Simulation summary

| compound | space group | method | cell volume per atom [Å3/atom] | experiment |
|---|---|---|---|---|
| Tl3Ti2F11 | I4/mmm | r2SCAN | 17.9 | - |
| monoclinic Li1 Lu1 N4 Si2 | Pc, #7 | r2SCAN | 11.1 | - |
| monoclinic C2 N6 Ra3 | C2/m, #12 | r2SCAN | 20.9 | - |
| orthorhombic Cd1 Hg1 Te2 | Pbam, #55 | r2SCAN+rVV10 | 33.8 | - |
| triclinic Ba2 K2 O12 W3 | P1, #1 | PBEsol | 20.3 | - |
| cubic Ag1 Ba2 Sb1 | Fm-3m, #225 | r2SCAN | 36.1 | - |
| InIr2Te4 | C2/m | r2SCAN+rVV10 | 28.1 | - |
| monoclinic Ag1 F7 Ir1 K1 | C2/c, #15 | r2SCAN | 17.1 | - |
| Rb3Pd2PtF9 | P-3m1 | r2SCAN | 16.1 | - |
| rock-salt MnO | Fm-3m | r2SCAN | 10.8 | volume = 10.98 Å³/atom (diffraction) |
| rhombohedral Rb1 S5 Sc1 Zn3 | R3m, #160 | HSEsol | 21.0 | - |
| ZnMnO2 | P-4m2 | r2SCAN+U | 12.5 | - |
| rhombohedral Be1 Li1 O4 P1 | R3, #146 | r2SCAN0 | 9.5 | - |
| tetragonal I3 Rb1 Tl2 | I4/mmm, #139 | HSEsol | 43.7 | - |
| tetragonal Hf3 N3 Ta2 | I4/mmm, #139 | r2SCAN | 13.4 | - |
| hexagonal Ag2 Ca1 P2 Sr1 | P6<sub>3</sub>/mmc, #194 | HSE06 | 22.3 | - |
| trigonal As2 Cs1 O6 Sb1 | P-3m1, #164 | r2SCAN+rVV10 | 20.1 | - |
| Mn3Si4O12 | P4/nbm | r2SCAN+U+rVV10 | 10.3 | - |
| C2H2NBr2 | P-1 | r2SCAN+D4 | 16.6 | - |
| NaCrF3 perovskite | P-1 | r2SCAN+rVV10 | 12.5 | - |
| tetragonal Bi2 Br1 Lu1 O4 | P4/mmm, #123 | PBE | 17.6 | volume = 16.82 Å³/atom (diffraction) |
| rhombohedral Cu3 S1 Ta1 Te3 | R3m, #160 | r2SCAN | 25.1 | - |
| LiB3O5 | Amm2 | r2SCANh | 10.0 | LiB3O5 (Pna21): volume = 8.97 Å³/atom (248 K, diffraction) |
| hexagonal Ca1 Mn1 Te3 V1 | P-6m2, #187 | r2SCAN+rVV10 | 26.1 | - |
| rhombohedral Al1 Cr1 O3 | R3c, #161 | r2SCAN | 9.1 | - |
| monoclinic F6 K2 Mo1 | C2/m, #12 | r2SCAN+U | 18.9 | - |
| orthorhombic C1 Cl1 N1 Ni1 | Immm, #71 | r2SCAN | 17.6 | - |
| UO2Cl2·H2O | P21/m | r2SCAN+rVV10 | 16.8 | - |
| Bi2Ti4O11 | C2/m | r2SCAN | 12.2 | volume = 12.24 Å³/atom (diffraction) |
| monoclinic F6 Li1 Ni1 Sr1 | Cc, #9 | r2SCAN+U | 13.0 | - |
| ThTi2N4 | Pbcn | r2SCAN | 13.0 | - |
| Be2(HPO3)(H2PO2)2 | Cm | PBE | 21.2 | - |